{"formula": "CaIrO3-type MgO3Si", "case": "at 4.5 GPa", "xc": "LAK", "theoretical direct gap E_g,dir [eV]": 6.456, "experiment": "MgO3Si (enstatite, Pbca) at ambient pressure: band gap = 8.8 eV (300 K, normal-incidence specular reflectance)"}
{"formula": "Mn5Pb3S8", "sg": "P3m1, trigonal", "xc": "r²SCAN", "remark": "not the ground state", "net spin moment [μB per atom]": 1.56}
{"formula": "Y4CoCuPd", "sg": "P2/m", "xc": "GGA-PBEsol", "enthalpy of formation [eV atom⁻¹]": -0.29}
{"formula": "BiCu", "sg": "Pmma, orthorhombic", "case": "-2% biaxial strain in the (001) plane", "xc": "rev-vdW-DF2", "strain energy E_s [meV/atom]": 9.034, "avg. in-plane stress (+ = tension) [GPa]": -3.283}
{"formula": "Ge3LaPd2RhY2", "sg": "Amm2, orthorhombic", "xc": "mBEEF", "enthalpy of formation [eV atom⁻¹]": -1.01}
{"formula": "InPd6", "sg": "R-3, rhombohedral", "case": "on the lattice of Au6In", "xc": "r²SCAN", "theoretical band gap [eV]": 0.00}
{"formula": "C2H2N2S2", "sg": "Pbca", "case": "at 3 GPa", "xc": "HSE06+D3(BJ)", "mean atomic volume [Å3/atom]": 11.9, "experiment": "C2H2N2S2 (Pbca) at ambient pressure: volume = 14.53 Å³/atom (296 K, diffraction)"}
{"formula": "GaNi9Sc2", "sg": "P4/mmm, tetragonal", "case": "-1.2% biaxial strain in the (001) plane", "xc": "r²SCAN", "remark": "doubtful", "strain energy E_s [meV/atom]": 2.290, "avg. in-plane stress (+ = tension) [GPa]": -2.522}